Computed values

VTa2CN2 (Pm) was studied in MACE-MPA-0 (machine-learned potential) (remark: without LO-TO splitting), where its top optical phonon equals 572 cm⁻¹.
Na4CTe6O (P-62m) was studied in SevenNet-0 (machine-learned potential) (remark: doubtful: it relaxed to a cell whose proportions differ from the given one's by over 8%; without LO-TO splitting), where its top optical phonon equals 628 cm⁻¹.
Within MACE-MPA-0 (machine-learned potential), Cu2CdO3 (I-4m2) (remark: doubtful: it relaxed to a cell whose proportions differ from the given one's by over 8%; without LO-TO splitting) is found to have a top optical phonon of 392 cm⁻¹.
AlIn3O6 (R3) was studied in DFT (PBE) (remark: without LO-TO splitting), where its top optical phonon equals 607 cm⁻¹.
ZrSSe (P3m1) (-1.2% uniaxial strain along [11-20]) was studied in PET-OMAD-S+D3(BJ) (machine-learned potential) (remark: without LO-TO splitting), where its top optical phonon equals 326 cm⁻¹.
Within AM05, ScN (Fm-3m) (at 9 GPa) (remark: without LO-TO splitting) is found to have a top optical phonon of 343 cm⁻¹. Experiment gives ScN (Fm-3m) a highest zone-centre phonon of 340.7 cm⁻¹ (film, spectroscopic ellipsometry).
rock-salt CaS (Fm-3m) (-1% uniaxial strain along [001]) was studied in DFT (PBE) (remark: without LO-TO splitting), where its top optical phonon equals 233 cm⁻¹. In the lab, unstrained CaS (Fm-3m) shows a highest zone-centre phonon of 229 cm⁻¹ (single crystal, infrared reflection).
LiCuHBr (R3m) was studied in DFT (PBE) (remark: without LO-TO splitting), where its top optical phonon equals 1668 cm⁻¹.